{"compound": "TaMoS4", "space_group": "P-6m2, No. 187", "method": "rVV10", "volume [Å³/atom]": 19.3}
{"compound": "WMo3O12", "space_group": "Pm, No. 6", "system": "+3% isotropic strain within the (001) plane", "method": "rev-vdW-DF2", "volume [Å³/atom]": 13.0}
{"compound": "rocksalt boron nitride", "method": "rVV10", "volume [Å³/atom]": 5.5, "measured": "BN (F-43m): volume = 5.91 Å³/atom (diffraction)"}
{"compound": "TiW3", "space_group": "P2/m, No. 10", "method": "SevenNet-0 (machine-learned potential)", "volume [Å³/atom]": 16.1}
{"compound": "Fe2Co2Ni", "space_group": "I4mm, No. 107", "method": "PBEsol", "volume [Å³/atom]": 10.8}
{"compound": "Fe3Pt4Ni5", "space_group": "Amm2, No. 38", "system": "+1.5% isotropic strain within the (010) plane", "method": "PET-OMat-S (machine-learned potential)", "volume [Å³/atom]": 13.1}
{"compound": "rock-salt YSb", "space_group": "Fm-3m", "method": "PBEsol", "volume [Å³/atom]": 28.5, "measured": "volume = 29.28 Å³/atom (diffraction)"}
{"compound": "LaNbSi2", "space_group": "Pmn21, No. 31", "method": "PET-MAD-S 1.6 (machine-learned potential)", "volume [Å³/atom]": 19.5}
{"compound": "ZnNb2Se6", "space_group": "P42/mnm, No. 136", "system": "under 8 GPa pressure", "method": "PBEsol", "volume [Å³/atom]": 21.4}
{"compound": "NbMo3C2N2", "space_group": "P3m1, No. 156", "system": "-1.6% [11-20] uniaxial strain", "method": "PBEsol", "volume [Å³/atom]": 10.2}
{"compound": "Ag2SeBr6", "space_group": "Fm-3m, No. 225", "method": "PBE+D3(BJ)", "volume [Å³/atom]": 27.7}
{"compound": "Nb4MoCN4", "space_group": "R3m", "system": "at 7.5 GPa", "method": "r2SCAN", "volume [Å³/atom]": 10.5}